1. PaPoO [P4/nmm, tetragonal]: r2SCAN+rVV10 volume 23.4 Å³ per atom
2. Y3Pd2Ge3 [Cmcm, orthorhombic]: r²SCAN volume 20.4 Å³ per atom
3. Ba2ScPd4Sb3 [P-4m2]: r²SCAN volume 24.2 Å³ per atom
4. K2NbOF5 [I4, tetragonal]: r²SCAN volume 17.4 Å³ per atom
5. MgCu2Zn6 [Immm, orthorhombic]: r²SCAN volume 14.3 Å³ per atom
6. CaSnB [P-6m2]: r²SCAN volume 20.1 Å³ per atom
7. ZnGa4Al [C2/c, monoclinic]: r²SCAN volume 17.5 Å³ per atom
8. Y2PtCu [P2_1/m, monoclinic]: r²SCAN volume 21.9 Å³ per atom
9. Sr13Al6Si8O [C2/m, monoclinic]: r²SCAN volume 28.3 Å³ per atom
10. Rb2AgSc3F12 [R-3m, rhombohedral]: r²SCAN volume 17.2 Å³ per atom
11. Rh5Ir2Zn [I4/mmm, tetragonal]: r²SCAN volume 13.8 Å³ per atom
12. Ti3CrIr2 [Cmmm, orthorhombic]: r²SCAN volume 14.3 Å³ per atom
13. C3H11ClNOP [P-1, triclinic]: r2SCAN+rVV10 volume 9.7 Å³ per atom [measured: volume 9.91 Å³/atom (106 K, diffraction)]
14. AuSn5Se4 [I4/mmm, tetragonal]: r2SCAN+rVV10 volume 25.6 Å³ per atom
15. CeRuIn5 [P4/mmm, tetragonal]: r²SCAN volume 23.7 Å³ per atom
16. BaPd6Ga12 [R-3m, rhombohedral]: r²SCAN volume 17.5 Å³ per atom
17. Sr7SiN6 [Pbcn, orthorhombic]: r²SCAN volume 18.3 Å³ per atom
18. RbAu5 [P6/mmm]: r²SCAN volume 22.0 Å³ per atom [measured: volume 21.29 Å³/atom (diffraction)]
19. Sr8Rh5 [Pm-3m, cubic]: r²SCAN volume 29.3 Å³ per atom
20. RbSeH·H2O [Cmc2_1, orthorhombic]: r2SCAN+rVV10 volume 17.3 Å³ per atom
21. Sr2Ir3AgSb4 [P-4m2, tetragonal]: r²SCAN volume 22.9 Å³ per atom
22. La2RhPdAs2O2 [P-4m2, tetragonal]: r²SCAN volume 18.6 Å³ per atom
23. Li8N2Po [I4_1md, tetragonal]: r²SCAN volume 12.3 Å³ per atom
24. MnIrSi [P-62m, hexagonal]: r²SCAN volume 14.0 Å³ per atom
25. Ti4Co7Sn6 [R-3m, rhombohedral]: r²SCAN volume 16.0 Å³ per atom
26. Sc2ZnGa [Fm-3m, cubic]: r²SCAN volume 18.5 Å³ per atom
27. Mo2MnB2 [P4/mbm]: r²SCAN volume 10.7 Å³ per atom
28. Sc2Ga3Sn3 [Pmmm]: r²SCAN volume 20.8 Å³ per atom
29. CsBiGeI6 [P312, trigonal]: r2SCAN+rVV10 volume 49.0 Å³ per atom
30. Mg3AgAl3Ge2 [P-62m, hexagonal]: r²SCAN volume 18.1 Å³ per atom
31. SrPdGe3 [I4mm, tetragonal]: r²SCAN volume 20.7 Å³ per atom
32. Ti2Bi3Sb [Fmm2, orthorhombic]: r²SCAN volume 23.7 Å³ per atom